{"compound": "VCrFeSi", "space_group": "F-43m", "method": "DFT-r2SCAN", "remark": "doubtful; without LO-TO splitting", "ω_max(Γ) [cm⁻¹]": 373}
{"compound": "Cu2ZnSiSSe3", "space_group": "P1", "system": "neutral Se vacancy (site 1 of 2), 40-atom cell", "method": "DFT-r2SCAN", "mean outward displacement of first-shell atoms from the defect site [angstrom]": -0.699, "maximum atomic displacement in the host lattice [angstrom]": 1.232}
{"compound": "Nb2Mo4IrAl", "space_group": "Pm", "system": "neutral interstitial C atom, 32-atom cell", "method": "DFT-HSE06", "electronic DOS in a window of about ±0.4 eV centered on the Fermi energy [states/eV per atom]": 0.654}
{"compound": "IrNi4Zn5", "space_group": "P4/mmm", "system": "(110) facet, 8.3 Å film", "method": "DFT-r2SCAN", "remark": "doubtful", "electronic DOS in a window of about ±0.2 eV centered on the Fermi energy [states/eV per atom]": 0.541}
{"compound": "hexagonal MoSi2", "method": "DFT-r2SCAN", "computed band gap E_g [eV]": 0.15}
{"compound": "TaMo3S7Se", "space_group": "P3m1", "system": "substitutional As impurity at the Se site, 1 in 4", "method": "BEEF-vdW", "remark": "doubtful: it includes the strain energy of another functional's geometry", "energy of substitution [eV]": 1.47}
{"compound": "BaSr2LaIn4", "space_group": "I4/mmm", "method": "DFT-r2SCAN", "electronic DOS in a window of about ±0.4 eV centered on the Fermi energy [states/eV per atom]": 0.574, "ΔE_mix vs. P4/mmm Sr3LaIn4 and P4/mmm Ba3LaIn4 [meV/atom]": 3.389}
{"compound": "Nb7Ir6", "space_group": "R-3m", "system": "(10-11) facet, 4.5 Å film", "method": "DFT-HSE06", "electronic DOS in a window of about ±0.2 eV centered on the Fermi energy [states/eV per atom]": 0.912}
{"compound": "TlMo2O2Cl7", "space_group": "Pmmn", "system": "neutral Cl vacancy defect (site 2 of 3), 24-atom cell, from the pure elements", "method": "DFT (LDA)", "remark": "doubtful: it includes the strain energy of another functional's geometry", "formation energy E_f [eV]": 2.34}
{"compound": "SrO4Cl2", "space_group": "Ccce", "system": "isolated sheet, 1 layer", "method": "r2SCAN+D3(BJ)", "electron effective mass m* [m_e]": 0.88}
{"compound": "NiVO4", "space_group": "C2/m", "system": "(001) facet, 12.0 Å film", "method": "DFT-r2SCAN", "electronic DOS in a window of about ±0.2 eV centered on the Fermi energy [states/eV per atom]": 0.178, "spin polarisation in the vicinity of the Fermi level [%]": 87.13, "max. atomic spin moment m_s [μ_B]": 0.973}
{"compound": "Ba2Mn2As2O", "space_group": "C2/m", "method": "r2SCAN+rVV10", "max. atomic spin moment m_s [μ_B]": 3.818}
{"compound": "ordered Mg0.5Cd0.5Se", "space_group": "Cm", "system": "substitutional Br impurity at the Se site (site 5 of 6), 1 in 18", "method": "DFT-r2SCAN", "computed largest E_g near the Fermi energy [eV]": 1.971, "computed HOMO-LUMO energy gap ΔE_HL [eV]": 0.000}
{"compound": "Hf2CSe", "space_group": "R3m", "method": "DFT-r2SCAN", "volume per atom [Å^3/atom]": 15.8}
{"compound": "Ba2LaRuO6", "space_group": "R-3", "measured": "Ba2LaRuO6 (P-1): ordered moment 1.96 μB (powder, for Ru, neutron diffraction)", "method": "r2SCAN+D3(BJ)", "remark": "not the ground state", "max. atomic spin moment m_s [μ_B]": 1.819}
{"compound": "KAuC2", "space_group": "P4/mmm", "system": "(110) facet, 6.0 Å film", "method": "PET-OMAD-S (machine-learned potential)", "surface formation energy [J m⁻²]": 0.13}
{"compound": "chalcopyrite CuInS2", "space_group": "I-42d", "system": "V substituting for In, 1 in 8", "method": "DFT-r2SCAN", "net magnetic moment of the simulation cell (spin only) [μ_B]": 2, "max. atomic spin moment m_s [μ_B]": 1.828}
{"compound": "ordered CdS0.5Te0.5", "space_group": "Pmn21", "system": "(100) facet, 8.7 Å film", "method": "r2SCAN+D3(BJ)", "electron affinity [eV]": 3.87}
{"compound": "Zr4CoNi", "space_group": "I422", "system": "neutral Ni vacancy defect, 24-atom cell, from the pure elements", "method": "DFT-PBEsol", "formation energy E_f [eV]": 2.16}
{"compound": "tetragonal LaVO4", "system": "substitutional Al impurity at the vanadium site, 1 in 8", "method": "DFT-r2SCAN", "net magnetic moment of the simulation cell (spin only) [μ_B]": 2, "max. atomic spin moment m_s [μ_B]": 0.368}
{"compound": "Ti6TlSnC2", "space_group": "Fm-3m", "method": "DFT (LDA)", "speed of sound (shear waves, polycrystal) [km/s]": 3.369, "θ_D^el [K]": 459.8}
{"compound": "Mg3Ga", "space_group": "Pm-3m", "system": "(111) surface, 12.5 Å film", "method": "DFT-r2SCAN", "surface formation energy [J m⁻²]": 0.60}
{"compound": "Ti5Si", "space_group": "Cmmm", "system": "(100) facet, 5.9 Å film", "method": "DFT-HSE06", "workfunction [eV]": 3.82}
{"compound": "Ga2NP", "space_group": "P1", "method": "DFT-r2SCAN", "remark": "doubtful", "hole effective mass (harmonic mean over directions) [m_e]": 0.435}